crystal	space group	method	result	lab value
MnMgTe2	P-3m1	HSEsol	maximum local magnetic moment 4.55 Bohr magnetons; magnetisation μ0M 0.00 T; energy of the lowest non-ferromagnetic order relative to the ferromagnetic state -10 meV per magnetic atom	-
Sn3Co	Cmce	DFT-r2SCAN	maximum local magnetic moment 1.04 Bohr magnetons; magnetisation μ0M 0.00 T; absolute value of the spin polarization at EF 0.00 %; energy of the lowest non-ferromagnetic order relative to the ferromagnetic state -33 meV per magnetic atom	-
AlMnSiO5	Pnma	r²SCAN+U	maximum local magnetic moment 3.33 Bohr magnetons; magnetisation μ0M 0.00 T; energy of the lowest non-ferromagnetic order relative to the ferromagnetic state -36 meV per magnetic atom	-
B1 chromium(III) nitride	-	r²SCAN+rVV10	maximum local magnetic moment 2.31 Bohr magnetons; magnetisation μ0M 0.00 T; energy of the lowest non-ferromagnetic order relative to the ferromagnetic state -258 meV per magnetic atom	ordered moment = 2.4 μB (for Cr, in the orthorhombic phase below the Néel point, by neutron diffraction)